Simulation summary

Calculations on bismuth telluroiodide in No. 156 with vdW-DF2 yield a lattice constant a of 4.575 Å and a c lattice constant of 7.212 Å. Experiment gives it a = 4.31, c = 6.83 Å (CdI2 type (C6)).
With DFT-LDA, we obtain for tetragonal potassium superoxide a lattice constant a of 3.733 Å and a c lattice constant of 6.398 Å. In experiments on it, a = 5.7 Å (C11, CaC2 type, face-centred tetragonal cell).
With BLYP, we obtain for La₄Cu₆MnS₁₀ in No. 2 a lattice constant a of 6.798 Å, a unit-cell parameter b of 7.500 Å, a c lattice constant of 9.060 Å, an α of 83.90 degrees, a lattice angle β of 74.71 degrees and a γ of 89.14 degrees.
Calculations on zinc-blende gallium antimonide with BEEF-vdW yield a lattice constant a of 6.272 Å. When it is measured, a = 6.096 Å (zincblende, 298 K).
Calculations on Mg2Cu in Fddd with r2SCAN+rVV10 yield a lattice constant a of 5.207 Å, a unit-cell parameter b of 8.934 Å and a c lattice constant of 18.158 Å. In the lab, Mg2Cu (Fddd) shows a = 5.284, b = 9.07, c = 18.25 Å (diffraction, on the paper's own axes).
Calculations on HfAu in No. 129 with OFR2 yield a lattice constant a of 3.467 Å and a c lattice constant of 6.289 Å. In the lab, HfAu (P4/nmm) shows a = 3.46 Å (TiCu type (B11)).
With r2SCANh, we obtain for M-type hexaferrite BaFe₁₂O₁₉ a lattice constant a of 5.876 Å and a c lattice constant of 23.096 Å. Experimentally, it has a = 5.888, c = 23.22 Å (magnetoplumbite).
Calculations on orthorhombic antimony selenide with BLYP (remark: it relaxed far from the starting structure) yield a lattice constant a of 19.690 Å, a unit-cell parameter b of 4.136 Å and a c lattice constant of 11.587 Å. In the lab, it shows a = 11.788, b = 3.979, c = 11.635 Å (300 K, powder XRD, on the paper's own axes).
Calculations on marcasite FeTe2 in Pnnm with vdW-DF2 yield a lattice constant a of 5.501 Å, a unit-cell parameter b of 6.531 Å and a c lattice constant of 4.040 Å. In experiments on it, a = 5.29, b = 6.27, c = 3.86 Å (on the paper's own axes).
With B3LYP, we obtain for Pd2MnSn in Fm-3m a lattice constant a of 6.529 Å. Experimentally, it has a = 6.383 Å (polycrystal, X-ray diffraction).
With r2SCAN+D3, we obtain for tetragonal CsAuCl₃ perovskite in No. 139 a lattice constant a of 7.378 Å and a c lattice constant of 10.862 Å. Measurements on CsAuCl3 (I4/mmm) find a = 7.49, c = 10.87 Å (tetragonal perovskite superlattice).
Calculations on cementite (iron carbide) in No. 62 with r²SCAN yield a lattice constant a of 5.172 Å, a unit-cell parameter b of 6.531 Å and a c lattice constant of 4.558 Å. When Fe3C (Pnma) is measured, a = 5.084, b = 6.75, c = 4.515 Å (220 K, diffraction, on the paper's own axes).
With DFT-LDA, we obtain for RbPb2Cl5 in P21/c a lattice constant a of 8.785 Å, a unit-cell parameter b of 7.741 Å, a c lattice constant of 12.203 Å and a lattice angle β of 90.14 degrees.
Calculations on Heusler Mn2VGa in Fm-3m with rVV10 yield a lattice constant a of 5.834 Å. In experiments on it, a = 5.905 Å (polycrystal, X-ray diffraction).
With rVV10, we obtain for body-centered cubic vanadium a lattice constant a of 3.008 Å. Experimentally, it has a = 3.02 Å (cubic).
Calculations on filled skutterudite CeFe4P12 in Im-3 with optB86b-vdW yield a lattice constant a of 7.769 Å. Experiment gives it a = 7.792 Å (filled skutterudite, X-ray diffraction).
Calculations on Sm₂Mn₃Sb₄S₁₂ in No. 12 with r2SCAN+rVV10 yield a lattice constant a of 19.869 Å, a unit-cell parameter b of 3.852 Å, a c lattice constant of 14.787 Å and a lattice angle β of 126.69 degrees.
Calculations on D022 TaAl3 in I4/mmm with r2SCANh yield a lattice constant a of 3.829 Å and a c lattice constant of 8.498 Å. In the lab, it shows a = 3.841, c = 8.54 Å.
With r2SCANh, we obtain for magnesium bromide in No. 164 a lattice constant a of 3.853 Å and a c lattice constant of 6.520 Å. Experimentally, it has a = 3.82 Å (CdI2 type).
With optB88-vdW, we obtain for α-zinc phosphide in No. 137 a lattice constant a of 8.129 Å and a c lattice constant of 11.460 Å. Experimentally, it has a = 8.113, c = 11.47 Å (tetragonal, Zn3P2 type (D5_9), single crystal, single-crystal X-ray diffraction).
Calculations on Heusler Co₂FeSi with rVV10 yield a lattice constant a of 5.643 Å. Experiment gives it a = 5.636 Å.
With RPBE, we obtain for CZTS in No. 82 a lattice constant a of 5.540 Å and a c lattice constant of 11.066 Å. As measured, it has a = 5.436, c = 10.835 Å (powder XRD).
With GGA-PBE, we obtain for thallium bismuth telluride in No. 166 a lattice constant a of 4.585 Å and a c lattice constant of 23.926 Å. Experimentally, TlBiTe2 (R-3m) has a = 4.526, c = 23.12 Å (X-ray diffraction).
With r²SCAN, we obtain for CeRhAs in Pnma a lattice constant a of 7.659 Å and a unit-cell parameter b of 4.432 Å. Experiment gives it a = 7.535, b = 4.308, c = 7.365 Å (diffraction, on the paper's own axes).
Calculations on barium zinc tungstate in No. 225 with LAK yield a lattice constant a of 8.201 Å. As measured, it has a = 8.116 Å.
With HSE06+D3, we obtain for zabuyelite (lithium carbonate) in No. 15 a lattice constant a of 8.269 Å, a unit-cell parameter b of 4.926 Å, a c lattice constant of 6.056 Å and a lattice angle β of 114.83 degrees. As measured, it has a = 8.345, b = 4.975, c = 6.16 Å (4 K, neutron powder diffraction, on the paper's own axes).
With revPBE, we obtain for FeSi-type osmium monosilicide a lattice constant a of 4.803 Å. Experiment gives it a = 4.729 Å.
With GGA-PBE, we obtain for ZnS2 in Pa-3 a lattice constant a of 5.999 Å. In the lab, it shows a = 5.954 Å (pyrite, synthesized under high pressure).
With HSE06+D3, we obtain for NaSc(SeO3)2 in Pnma a lattice constant a of 12.594 Å, a unit-cell parameter b of 5.454 Å and a c lattice constant of 8.067 Å. In the lab, NaSc(SeO3)2 (Pnma) shows a = 12.807, b = 5.465, c = 8.141 Å (298 K, diffraction, on the paper's own axes).
Calculations on MnGa₄ in No. 229 with rVV10 yield a lattice constant a of 5.650 Å. Experimentally, it has a = 5.596 Å (cubic PtHg4 type, 300 K, powder X-ray diffraction).
With rVV10, we obtain for rutile-type manganese(II) fluoride a lattice constant a of 4.895 Å and a c lattice constant of 3.329 Å. Experiment gives it a = 4.87, c = 3.3 Å (rutile).
Calculations on yttrium barium copper oxide in No. 47 with r2SCAN+D3 yield a lattice constant a of 3.807 Å, a unit-cell parameter b of 3.858 Å and a c lattice constant of 11.561 Å. As measured, it has a = 3.82, b = 3.885, c = 11.676 Å (diffraction, on the paper's own axes).